First-principles data

tetragonal LiGe (I41/amd) by DFT (r2SCAN) => ΔE_f -0.27 eV atom⁻¹
orthorhombic CuZn2AlPo4 (Pmn21) by DFT (r2SCAN) => ΔE_f -0.23 eV atom⁻¹
orthorhombic La2SiB7 (Cmmm) by DFT (r2SCAN) => net spin moment 0.00 μB/atom
RbCdCl3 (Pnma) by hybrid DFT (HSE06) => theoretical band gap E_g 5.12 eV
rhombohedral SrSnN2 (R-3m) by DFT (r2SCAN) => volumetric mass density 6.74 g/cc, energy relative to competing phases 48 meV atom⁻¹, cohesive energy 4.07 eV atom⁻¹
orthorhombic Na2PdSe2 (Immm) by r2SCAN+rVV10 => volumetric mass density 4.72 g/cc, energy relative to competing phases 13 meV atom⁻¹, cohesive energy 3.34 eV atom⁻¹
orthorhombic LaLuSe3 (Cmcm) by hybrid DFT (HSE06) => average volume per atom 26.8 A^3/atom
monoclinic Ba2Y2S5 (C2/m) by DFT-PBE => theoretical band gap E_g 1.50 eV
hexagonal SnCl2 (P63/m) by r2SCAN+rVV10 => average volume per atom 27.2 A^3/atom; vs observed: SnCl2 (Pnma): volume = 26.49 Å³/atom (diffraction)
orthorhombic TmAu3 (Cmcm) by DFT-PBE (remark: 4f levels left out) => theoretical band gap E_g 0.00 eV
β-Li2TiO3 by DFT (r2SCAN) => shear elastic modulus 79.8 GPa, modulus of elasticity in tension 196 GPa
half-Heusler YPdBi by DFT (r2SCAN) => average volume per atom 24.9 A^3/atom